[PBE] hexagonal CoTaB (P6̄2m, No. 189), no spin: volumetric mass density = 12.67 g cm⁻³, energy of cohesion = 7.07 eV per atom, DOS(E_F) = 1.06 per eV per atom
[r2SCAN+rVV10] AcAlF6 (P42/mcm): cell volume per atom = 13.2 Å³ per atom
[r2SCAN+U] monoclinic Ni₉O₁₀ (C2/m, No. 12): maximum local magnetic moment = 1.67 μB, absolute spin polarisation at the Fermi level = 100 %, energy advantage of parallel spin alignment over the best alternative arrangement = -60 meV per magnetic atom
[r2SCAN+D4] cubic WSeBr (F4̄3m, No. 216): volumetric mass density = 8.62 g cm⁻³, formation energy with respect to competing phases = 66 meV per atom
[r2SCANh] rhombohedral ordered Hg₀.₅Zn₀.₅S (R3m, No. 160): calculated bandgap = 1.37 eV
[HSE06] orthorhombic ZrCuNaS₃ (Cmcm, No. 63): formation energy = -1.37 eV per atom
[PBE] monoclinic K₂SO₄ (C2/m, No. 12), no spin: formation energy = -1.84 eV per atom [observed: K2SO4 (Pnma): formation enthalpy = -1434 kJ/mol (298 K)]
[r²SCAN] orthorhombic CaCO₃ (P2₁2₁2₁, No. 19): shear modulus G = 33 GPa, Young's modulus of elasticity = 85 GPa [observed: CaCO3 (R-3c): Young's modulus = 88.3 GPa (polycrystal, 298 K, pressed powder compact, extrapolated to zero porosity, four-point beam flexure); CaCO3 (calcite, R-3c): shear modulus = 30.7 GPa (isotropic mean value for mineral)]
[r²SCAN] monoclinic AlCaH₅ (C2/c, No. 15): calculated bandgap = 3.51 eV
[r2SCAN+rVV10] SiP (R-3m): formation energy = -0.17 eV per atom [observed: SiP (Cmc21): formation enthalpy = -61.9 kJ/mol (298 K)]
[r²SCAN] BaCaAu2Ge2 (P-3m1), no spin: formation energy = -0.72 eV per atom
[r²SCAN] InSCl (P21/m): calculated bandgap = 2.45 eV
[r2SCAN+rVV10] monoclinic ArFeF₄ (P2₁/c, No. 14): cell volume per atom = 16.5 Å³ per atom
[r2SCAN+U] YCrO4 (I41/a): cell volume per atom = 11.7 Å³ per atom [observed: YCrO4 (I41/amd): volume = 13.17 Å³/atom (diffraction)]
[r²SCAN] t-ZrO₂: static dielectric constant κ = 55.9 [observed: static permittivity = 26 (tetragonal, ceramic, 298 K, at 100 kHz)]
[r2SCAN+U] hexagonal FeNaO₂ (P6₃/mmc, No. 194): volumetric mass density = 4.32 g cm⁻³, formation energy with respect to competing phases = 8 meV per atom [observed: FeNaO2 (phase not stated): density = 4.05 g/cm³]
[HSE06] SmCrTeO6 (P-31c): volumetric mass density = 6.20 g cm⁻³, formation energy with respect to competing phases = -25 meV per atom
[r²SCAN] orthorhombic Ga₂CuZr₂Y (Cmcm, No. 63): volumetric mass density = 6.52 g cm⁻³, formation energy with respect to competing phases = 41 meV per atom, DOS(E_F) = 0.70 per eV per atom
[the RPA on formation and cohesion (on PBEsol's orbitals)] hexagonal MoSi₂N₄ (P6₃/mmc, No. 194): RPA formation energy = -0.94 eV per atom, RPA cohesive energy = 5.85 eV per atom
[PBEsol] KTi4As5 (P-6m2): formation energy = -0.80 eV per atom
[r²SCAN] tetragonal AlReSi (I4mm, No. 107): volumetric mass density = 9.92 g cm⁻³, energy of cohesion = 5.78 eV per atom
[r²SCAN] orthorhombic OsHo₃ (Pnma, No. 62): cell volume per atom = 25.9 Å³ per atom
[r2SCANh] rhombohedral GaYO₂ (R3m, No. 160): cell volume per atom = 17.1 Å³ per atom
[r²SCAN] monoclinic FeGe₃O₈H (Pm, No. 6): volumetric mass density = 5.70 g cm⁻³, formation energy with respect to competing phases = 36 meV per atom, energy of cohesion = 4.85 eV per atom